Simulation summary

compound  space group  system  functional  result  expt.
cubic perovskite CsCdF3  Pm-3m  -  LDA  lowest q = 0 optical phonon frequency ν_opt (minus sign if imaginary) 82.93 cm^-1; average electronic part of the relative permittivity 2.780  -
LiPtAl2  Fm-3m  -  PET-OMAD-S (machine-learned potential)  lowest q = 0 optical phonon frequency ν_opt (minus sign if imaginary) 191.5 cm^-1  -
CuAu-ordered Ga0.5Al0.5As  -  -1% biaxial strain parallel to (001)  PET-OMat-S (machine-learned potential)  lowest q = 0 optical phonon frequency ν_opt (minus sign if imaginary) 81.80 cm^-1  -
SiGe  Imm2  -0.75% biaxial strain in the (100) plane  GFN1-xTB (tight binding)  lowest q = 0 optical phonon frequency ν_opt (minus sign if imaginary) 79.99 cm^-1  -
ordered InGa0.5Al0.5O3  P-6m2  uniaxially strained by +1.6% along [0001]  PBE  lowest q = 0 optical phonon frequency ν_opt (minus sign if imaginary) 84.23 cm^-1; average electronic part of the relative permittivity 4.317; n_∞ (orientational average) 2.078  -
antifluorite Mg2Pb  -  -  PET-OMAD-S (machine-learned potential)  lowest q = 0 optical phonon frequency ν_opt (minus sign if imaginary) 174.6 cm^-1  -
Ba6CN2Te  P-6m2  -  MACE-MPA-0 (machine-learned potential)  lowest q = 0 optical phonon frequency ν_opt (minus sign if imaginary) -203.2 cm^-1  -
TaSi  Cmmm  -  PBE  lowest q = 0 optical phonon frequency ν_opt (minus sign if imaginary) -90.81 cm^-1  -
TiMo  Cmmm  [100]–[010] shear strain: +3.6%  PET-MAD-S 1.6 (machine-learned potential)  lowest q = 0 optical phonon frequency ν_opt (minus sign if imaginary) 171.3 cm^-1  -
hafnon (HfSiO4)  -  [100]–[001] shear strain: +3.38%  r2SCAN  lowest q = 0 optical phonon frequency ν_opt (minus sign if imaginary) 142.9 cm^-1  -
4H-SiC  -  +2% biaxial strain parallel to (0001)  PBE  lowest q = 0 optical phonon frequency ν_opt (minus sign if imaginary) 190.6 cm^-1; average electronic part of the relative permittivity 7.229  unstrained SiC (4-layer polytype, P63mc): electronic permittivity = 6.56 (in the basal plane, long-wavelength limit of Cauchy fit to measured indices)
HfSiSe  P4/nmm  -  PET-OMat-S (machine-learned potential)  lowest q = 0 optical phonon frequency ν_opt (minus sign if imaginary) 88.33 cm^-1  -
ScTaC2  P63/mmc  -  PET-OMat-S (machine-learned potential)  lowest q = 0 optical phonon frequency ν_opt (minus sign if imaginary) 92.74 cm^-1  -
CoCuAl  I4mm  -  PBEsol  lowest q = 0 optical phonon frequency ν_opt (minus sign if imaginary) 209.6 cm^-1  -
MnFe2Co2Ni7  P-4m2  -  MACE-MPA-0 (machine-learned potential)  lowest q = 0 optical phonon frequency ν_opt (minus sign if imaginary) 110.1 cm^-1  -
ScMo2Cr  P2/m  -  PBE  lowest q = 0 optical phonon frequency ν_opt (minus sign if imaginary) 143.6 cm^-1  -
Mn2Fe5CoB4  Pm  -  PET-OMat-S (machine-learned potential)  lowest q = 0 optical phonon frequency ν_opt (minus sign if imaginary) 135.9 cm^-1  -
ordered CoGa0.5Al0.5  P4/mmm  -0.8% biaxial strain parallel to (100)  PBE  lowest q = 0 optical phonon frequency ν_opt (minus sign if imaginary) 186.9 cm^-1  -
TiO2  P42/nmc  -  PBEsol  lowest q = 0 optical phonon frequency ν_opt (minus sign if imaginary) -99.05 cm^-1; average electronic part of the relative permittivity 7.982; n_∞ (orientational average) 2.825; Δn (n_e − n_o) -0.445  TiO2 (anatase, I41/amd): refractive index = 2.55 (powder); TiO2 (rutile, P42/mnm): electronic permittivity = 7 (single crystal, direction not clearly stated), size of the birefringence = 0.279 (single crystal, at 650 nm)
ordered Hf0.8Zr0.2S0.4Se1.6  P-3m1  -  PET-OMAD-S+D3(BJ) (machine-learned potential)  lowest q = 0 optical phonon frequency ν_opt (minus sign if imaginary) 18.52 cm^-1  -
Bi5AsSe3Te3  P3m1  -  GFN1-xTB (tight binding)  lowest q = 0 optical phonon frequency ν_opt (minus sign if imaginary) -79.32 cm^-1  -
Zr5SiN8  I-4  -  PET-OMat-S (machine-learned potential)  lowest q = 0 optical phonon frequency ν_opt (minus sign if imaginary) 79.20 cm^-1  -
WAsBr  -  ultrathin sheet, biaxially strained in plane by +1%  r2SCAN  lowest q = 0 optical phonon frequency ν_opt (minus sign if imaginary) 137.4 cm^-1  -
ordered Al0.75In0.25P  P-43m  +1% biaxial strain parallel to (001)  PBE+D3  lowest q = 0 optical phonon frequency ν_opt (minus sign if imaginary) 97.58 cm^-1  -
ordered In0.5Ga0.5P  P3m1  [1-100]–[11-20] shear strain: +3.6%  GFN1-xTB (tight binding)  lowest q = 0 optical phonon frequency ν_opt (minus sign if imaginary) 53.52 cm^-1  -
HfSnS4  P2/m  +3% biaxial strain in (100), no Poisson relaxation  SevenNet-l3i5+D3(BJ) (machine-learned potential)  lowest q = 0 optical phonon frequency ν_opt (minus sign if imaginary) 60.02 cm^-1  -
KTaO3  Pm-3m  -  r2SCAN  lowest q = 0 optical phonon frequency ν_opt (minus sign if imaginary) -29.01 cm^-1; average electronic part of the relative permittivity 4.910; n_∞ (orientational average) 2.216; Δn (n_e − n_o) 0.000  electronic permittivity = 4.3 (single crystal, infrared reflectivity), refractive index = 2.2425 (at 589 nm)
BaSnHf2O6  Pmm2  -  PBEsol  lowest q = 0 optical phonon frequency ν_opt (minus sign if imaginary) 31.43 cm^-1; average electronic part of the relative permittivity 5.301; n_∞ (orientational average) 2.302  -
RbAuBr4  P21/c  -  PBEsol  lowest q = 0 optical phonon frequency ν_opt (minus sign if imaginary) 19.39 cm^-1; average electronic part of the relative permittivity 4.511; n_∞ (orientational average) 2.124  RbAuBr4 (phase not stated): refractive index = 2.02 (at 589 nm, middle principal value)
wurtzite AlSb  P63mc  -2.25% biaxial strain in (10-10), no Poisson relaxation  LDA  lowest q = 0 optical phonon frequency ν_opt (minus sign if imaginary) 40.81 cm^-1  -
ScGa2AlO6  R3  -  MACE-MPA-0 (machine-learned potential)  lowest q = 0 optical phonon frequency ν_opt (minus sign if imaginary) 161.2 cm^-1  -
YAl2Si2  P-3m1  under an applied pressure of 2 GPa  SevenNet-0 (machine-learned potential)  lowest q = 0 optical phonon frequency ν_opt (minus sign if imaginary) 119.9 cm^-1  -